Computed values

| Formula | Symmetry | System | Method | Remark | Result | measured |
|---|---|---|---|---|---|---|
| AcLi₂NaP₂ | No. 164 | +1.6% uniaxial strain along [0001] | HSE06 hybrid DFT | - | calculated smallest direct gap 1.830 eV; median energy of the optical transitions 4.825 eV; energy relative to the unstrained cell 1.337 meV/atom; uniaxial stress, positive in tension 1.383 GPa | - |
| wurtzite-stannite Cu2CdGeS4 | Pmn21 | +1.6% uniaxial strain along [001] | DFT-LDA | - | calculated smallest direct gap 0.340 eV | unstrained Cu2CdGeS4 (orthorhombic, Pmn21): band gap = 2.05 eV |
| LiAgAl2Sn2Se8 | Imm2 | +1% uniaxial strain along [001] | evGW0@PBEsol | - | calculated smallest direct gap 0.703 eV; median energy of the optical transitions 5.079 eV | - |
| ordered Sn₀.₂₅Si₀.₇₅Se₂ | No. 5 | - | revTPSS | - | calculated smallest direct gap 1.955 eV | - |
| Al₂Ga₆Se₅S₃ | No. 156 | at 3 GPa | GW (G0W0 from r²SCAN) | - | calculated smallest direct gap 2.757 eV | - |
| HgCs₂Se₂ | No. 12 | -1.2% biaxial strain in the (001) plane | HSE06 hybrid DFT | - | calculated smallest direct gap 2.667 eV | unstrained HgCs2Se2 (Pbam): band gap = 2.9 eV (powder, diffuse reflectance) |
| HfAl₂BaO₆ | No. 121 | - | AM05 | - | calculated smallest direct gap 3.441 eV | - |
| PbGe2Br6 | C2/m | - | rev-vdW-DF2 | - | calculated smallest direct gap 2.177 eV | - |
| BiGaSO6 | P312 | - | HSE06 hybrid DFT | doubtful: two programs disagree under PBEsol | calculated smallest direct gap 3.862 eV | - |
| ordered GeTe₀.₅S₁.₅ | No. 5 | -0.5% uniaxial strain along [010] | HSE06 hybrid DFT | - | calculated smallest direct gap 2.759 eV; median energy of the optical transitions 6.157 eV | - |
| Bi₃O₄At | No. 123 | - | MGGAC | - | calculated smallest direct gap 1.870 eV | - |
| ZrSrTeO₆ | No. 149 | - | DFT-LDA | - | calculated smallest direct gap 2.894 eV | - |
| C₆H₈Cl₂N₂Pd | No. 13 | - | r²SCAN+rVV10 | - | calculated smallest direct gap 1.641 eV | - |
| C₂As₂F₁₂N₂Te₄ | No. 14 | at 4 GPa | SCAN+rVV10 | - | calculated smallest direct gap 1.474 eV | - |
| NaAs3O4I2 | Amm2 | - | GGA-PBEsol | - | calculated smallest direct gap 1.189 eV | - |
| C₁₄H₈Se₂ | No. 14 | at 6 GPa | DD-r²SCANH | - | calculated smallest direct gap 3.544 eV | - |
| C₇H₅Cl₂NO₂ | No. 2 | - | HSE06+D3(BJ) | - | calculated smallest direct gap 3.850 eV | - |
| F (fluorine) | No. 64 | at 2 GPa | B3LYP | - | calculated smallest direct gap 6.432 eV | - |
| BiInSb₂O₈ | No. 82 | - | GGA-PBEsol | - | calculated smallest direct gap 2.193 eV | - |
| TlRbLi2Te2 | P4mm | - | DFT-LDA | - | calculated smallest direct gap 1.538 eV | - |
| RbPb2F5 | I4/mmm | - | HSE06 hybrid DFT | - | calculated smallest direct gap 4.974 eV | - |
| BaSF | No. 12 | - | HSE06 hybrid DFT | - | calculated smallest direct gap 3.768 eV | band gap = 2.7 eV (optical reflectance) |
| C₅H₁₂Cl₂N₂Pd | No. 19 | at 4.5 GPa | rVV10 | - | calculated smallest direct gap 1.913 eV | - |
| BCl₃ (trichloroborane) | No. 176 | at 8 GPa | B3LYP | - | calculated smallest direct gap 5.964 eV | - |
| CuMgRbTe₂ | No. 119 | - | DD-RSH-CAM | - | calculated smallest direct gap 3.285 eV | - |
| Ca3SO6 | R-3 | on the lattice of Ca3SeO6 | HSE06 hybrid DFT | - | calculated smallest direct gap 5.566 eV; hole mass (harmonic mean over directions) 2.542 m_e | - |
| Se (selenium) | No. 15 | - | HSE06+D3(BJ) | - | calculated smallest direct gap 1.306 eV | Se (P3221): smallest direct gap = 1.95 eV (at an unstated temperature) |
| Pt₂ZrS₆ | No. 12 | -1% uniaxial strain along [010] | CAM-B3LYP | - | calculated smallest direct gap 4.775 eV | - |
| Cd₂AgCu₃Si₂Se₄Te₄ | No. 5 | on the lattice of Cu3AgCd2Si2S4Te4 | HSE06 hybrid DFT | - | calculated smallest direct gap 1.255 eV | - |
| FeRuZrSi | No. 216 | - | MS2 | - | calculated smallest direct gap 1.024 eV | - |
| Hg₃Be₃SeTe₅ | No. 156 | - | HSEsol | - | calculated smallest direct gap 0.309 eV; hole mass (harmonic mean over directions) 0.200 m_e | - |
| C₂₈H₁₂F₄N₄O₂S₂ | No. 2 | at 4 GPa | HSE06+D3 | - | calculated smallest direct gap 0.821 eV | - |